{"compound": "indium monotelluride", "space_group": "P6_3/mmc, no. 194", "system": "-3.6% biaxial strain in the (0001) plane", "method": "PBEsol+D3(BJ)", "remark": "without LO-TO splitting", "top zone-centre optical mode [cm-1]": 221}
{"compound": "CdZn3Te4", "space_group": "Cm, no. 8", "system": "-1.5% biaxial strain in the (001) plane", "method": "RPBE", "mh* (harmonic average over directions) [m0]": 0.190, "strain energy per atom [meV atom⁻¹]": 3.014, "average in-plane stress (σxx + σyy)/2 (tensile > 0) [GPa]": -0.962}
{"compound": "Th2Ag", "space_group": "I4/mcm, no. 140", "lab value": "volume = 28.06 Å³/atom (diffraction)", "method": "DFT (r2SCAN)", "mean atomic volume [Å3/atom]": 28.0}
{"compound": "YGa4AlN6", "space_group": "Cm, no. 8", "method": "DFT-PBE", "mh* (harmonic average over directions) [m0]": 1.512, "Hill-averaged shear modulus GH [GPa]": 77.67, "E_Hill [GPa]": 200.5, "polycrystalline Poisson's ratio ν (Hill average)": 0.291, "aggregate compressional wave velocity VP [km/s]": 7.048}
{"compound": "Ni3Ga2VO8", "space_group": "R-3m", "method": "DFT (r2SCAN)", "computed Eg sampled on the k-grid (possibly larger than the full-zone gap, set to 0 when less than 0.1 eV) [eV]": 0.56}
{"compound": "RhCo", "space_group": "P3m1", "method": "DFT (LDA)", "remark": "not the ground state; doubtful: it includes the strain energy of another functional's geometry", "E_f [eV per atom]": 0.13}
{"compound": "cubic lithium bismuthide", "system": "-1.5% uniaxial strain along [111]", "lab value": "unstrained Li3Bi (Fm-3m): band gap = 0.7 eV (thermal gap)", "method": "GW (G0W0 from PBE)", "computed band gap [eV]": 0.93}
{"compound": "Li7Sn2", "space_group": "Cmmm, no. 65", "lab value": "volume = 17.84 Å³/atom (diffraction)", "method": "DFT-PBEsol", "mean atomic volume [Å3/atom]": 17.2}
{"compound": "Ir3Co3Al2", "space_group": "P-6m2", "method": "DFT-PBEsol", "E_f [eV per atom]": -0.22}
{"compound": "RhCoAl4", "space_group": "P4/mmm, no. 123", "method": "DFT-PBEsol", "remark": "without LO-TO splitting", "top zone-centre optical mode [cm-1]": 406}
{"compound": "Mn2PtNi", "space_group": "P4/mmm, no. 123", "method": "RPBE", "remark": "not the ground state; doubtful: it relaxed to a cell whose proportions differ from the given one's by over 8%", "net spin moment [Bohr magnetons per atom]": 2.26}
{"compound": "Zn5S3SeTe", "space_group": "Imm2, no. 44", "method": "DFT (LDA)", "mean atomic volume [Å3/atom]": 20.9}
{"compound": "Cd4SeTe3", "space_group": "C2/m, no. 12", "method": "DFT (r2SCAN)", "mean atomic volume [Å3/atom]": 27.0}
{"compound": "ZrGeSi4N8", "space_group": "Pm, no. 6", "system": "-3.6% biaxial strain in the (001) plane", "method": "GFN1-xTB (tight binding)", "mean atomic volume [Å3/atom]": 11.4}
{"compound": "Cs2VFeF8", "space_group": "P2/c, no. 13", "method": "DFT (r2SCAN)", "largest local magnetic moment (spin contribution) [Bohr magnetons]": 4.250}
{"compound": "zinc-blende mercury sulfide", "lab value": "HgS (P3221): bulk modulus = 19.4 GPa (powder, high-pressure X-ray diffraction to 20 GPa)", "method": "DFT (r2SCAN)", "bulk modulus B0 [GPa]": 58}
{"compound": "half-Heusler ScPdSb", "method": "DFT (r2SCAN)", "mh* (harmonic average over directions) [m0]": 0.267}
{"compound": "low cristobalite (silica)", "system": "at 4 GPa", "lab value": "SiO2 (P41212) at ambient pressure: electronic permittivity = 2.2 (along c)", "method": "DFT-PBEsol", "lowest zone-center optical phonon frequency (negative if imaginary) [cm-1]": 80.42, "mean high-frequency relative permittivity": 2.553}
{"compound": "Ba4Zn2AsPBi2", "space_group": "Cm, no. 8", "system": "+1.5% biaxial strain in the (001) plane", "method": "PET-OMat-S+D3(BJ) (machine-learned potential)", "mean atomic volume [Å3/atom]": 33.7}
{"compound": "Hf2Zr2SnS10", "space_group": "P-3m1, no. 164", "system": "+1.5% biaxial strain in the (0001) plane", "method": "DFT-PBEsol", "effective mass of electrons [m0]": 0.55}
{"compound": "HfTiSe4", "space_group": "P2_1/m, no. 11", "method": "DFT (r2SCAN)", "average first-shell bond length around the Se site [Å]": 2.684}
{"compound": "CaBe2As2", "space_group": "P-3m1, no. 164", "system": "-1% uniaxial strain along [0001]", "method": "GW (G0W0 from PBEsol)", "computed band gap [eV]": 1.36}
{"compound": "tungsten dinitride", "space_group": "P6_3/mmc, no. 194", "method": "DFT-PBEsol", "remark": "without LO-TO splitting", "top zone-centre optical mode [cm-1]": 1145}
{"compound": "TiReS2Se2", "space_group": "P3m1", "method": "DFT (r2SCAN)", "net spin moment [Bohr magnetons per atom]": 0.12}